Calculated properties

Task: estimate the MACE-MPA-0 (machine-learned potential) result for orthorhombic Ag₃In₃Sb₂ (No. 25).
Answer: volume 26.6 Å³ per atom

Q: What does PBE give for K5AgSe3 (P-62m)?
A: The volume is 37.8 Å³ per atom.

Q: What does MACE-MPA-0 (machine-learned potential) give for orthorhombic Si₂P₂O (No. 36) (-1% biaxial strain in the (001) plane)?
A: The volume is 18.6 Å³ per atom.

Q: What does LDA give for hexagonal ScN (No. 194) (-0.75% biaxial strain in the (0001) plane)?
A: The volume is 12.7 Å³ per atom.
In the lab, unstrained ScN (Fm-3m) shows a volume of 10.94 Å³/atom (diffraction).

Q: What does r²SCAN give for ErNi4Ag (F-43m) (-1.5% biaxial strain in the (001) plane) (remark: doubtful: the run may have ended in a false, metastable or unconverged electronic or spin state)?
A: The volume is 13.5 Å³ per atom.

Task: estimate the LDA result for tetragonal V₂O₅ (No. 139).
Answer: volume 14.9 Å³ per atom
Experiment gives V2O5 (Pmmn) a volume of 12.65 Å³/atom (diffraction).

Task: estimate the PBE result for trigonal NbZrTaSe₆ (No. 156).
Answer: volume 21.2 Å³ per atom

Task: estimate the PET-OMat-S (machine-learned potential) result for hexagonal IrCuAl₆ (No. 187) (at 6 GPa).
Answer: volume 14.9 Å³ per atom

Task: estimate the PBEsol+D3 result for Zn4S3O (Cm) (+1.2% biaxial strain in the (010) plane).
Answer: volume 17.3 Å³ per atom

Q: What does PET-OMat-S+D3(BJ) (machine-learned potential) give for In3GaSe4 (Cm) (+3.6% uniaxial strain along [010])?
A: The volume is 28.5 Å³ per atom.

Q: What does PBEsol give for rhombohedral CuSbC₂O₆ (No. 148) (at 4.5 GPa)?
A: The volume is 10.6 Å³ per atom.

Task: estimate the r²SCAN result for Sc3InAlN5 (R3m) (+3% biaxial strain in the (0001) plane).
Answer: volume 11.6 Å³ per atom

Q: What does PBEsol give for orthorhombic Ti₃WSi₄ (No. 47)?
A: The volume is 14.2 Å³ per atom.

Q: What does MACE-MPA-0 (machine-learned potential) give for rhombohedral Cr₃MnSi₄ (No. 146) (+1.6% biaxial strain in the (0001) plane)?
A: The volume is 12.7 Å³ per atom.

Q: What does SevenNet-0 (machine-learned potential) give for trigonal Co₂NiSi₆ (No. 164) (-3.6% biaxial strain in the (0001) plane)?
A: The volume is 12.7 Å³ per atom.

Task: estimate the PET-OMat-S (machine-learned potential) result for HfWC (P3m1).
Answer: volume 14.2 Å³ per atom

Task: estimate the PET-OMAD-S (machine-learned potential) result for alpha-CdSO₄ (No. 31) (+1.5% biaxial strain in the (001) plane).
Answer: volume 12.5 Å³ per atom
In experiments on unstrained CdSO4 (Pmn21), the volume is 12.12 Å³/atom (diffraction).

Task: estimate the PBEsol result for cubic CsPbBr₃ (-2.4% uniaxial strain along [110]).
Answer: volume 40.3 Å³ per atom
Experiment gives unstrained CsPbBr3 (Pm-3m) a volume of 40.45 Å³/atom (diffraction).

Q: What does PET-OMat-S (machine-learned potential) give for orthorhombic SrMgO₂ (No. 62)?
A: The volume is 13.6 Å³ per atom.

Task: estimate the PBE result for Si2GeSn (R3m).
Answer: volume 24.9 Å³ per atom

Task: estimate the vdW-DF-C09 result for trigonal PdNiAg₂Sn₄ (No. 164).
Answer: volume 20.6 Å³ per atom

Task: estimate the r²SCAN result for tetragonal K₃ScF₂Cl₄ (No. 139).
Answer: volume 36.3 Å³ per atom

Task: estimate the PBEsol result for half-Heusler ScPdSb.
Answer: volume 20.7 Å³ per atom

Q: What does rigid-ion Morse (force field) give for Mg2Zn3O5 (I-4m2)?
A: The volume is 11.8 Å³ per atom.